First-principles data

formula  space group  functional  average volume per atom [Å3/atom]  measured
YAl₂Si₂  P3̄m1  r²SCAN  20.0  volume 20.06 Å³/atom (diffraction)